(001) LaLuB₂O₆ surface (space group P2₁/m, #11); r2SCAN; surface energy: 0.8 J/m²
Au₂₁Ag₂Ba₄Cs₂ (space group R-3m, #166); r²SCAN+rVV10; formation energy per atom: -0.4 eV atom⁻¹
TiAlAcSrO₆ (space group P4/nmm, #129); r2SCAN; magnetic moment: 0.0 μB/atom
ZnTl₂SiS₄ (space group I-4, #82); r²SCAN+rVV10; bulk modulus K: 42 GPa
KMg2Al2SbTe4 (space group C2); r²SCAN+rVV10; formation energy per atom: -0.7 eV atom⁻¹
Cs2BaSiO4 (space group P21/c); r2SCAN; shear modulus G: 11 GPa; E: 30 GPa
IrBi₁₈Y₅O₃₆ (space group P-3, #147); r2SCAN; shear modulus G: 27 GPa; E: 70 GPa
(010) AlLi₅Cs₆As₂Te₂S₂ surface (space group Pccm, #49); band alignment in G0W0 (on r²SCAN's bands); E_vac − E_VBM at the G0W0 level: 2.50 eV; electron affinity χ of the lowest-energy surface from G_0W_0: -0.44 eV
TmBa₂₆O₂₆N (space group Imm2, #44); r²SCAN0; calculated density: 6.19 g/cm3; energy above the lowest-energy combination of other phases: 32 meV atom⁻¹
(NH4)2Cd(NH3)2(C2O4)Cl2 (space group P-1); r²SCAN+rVV10; calculated density: 2.21 g/cm3; energy above the lowest-energy combination of other phases: 25 meV atom⁻¹; atomisation energy per atom: 3.84 eV atom⁻¹
MoVAlO₇ (space group P-1, #2); r2SCAN; cell volume per atom: 13 Å3/atom [lab value: MoVAlO7 (Pnma): volume 13.99 Å³/atom (293 K, diffraction)]
LiGdMg10Se12 (space group P3m1); r2SCAN (remark: the magnetic order is undecided); max. atomic moment: 3.00 Bohr magnetons; net magnetization: 0.07 T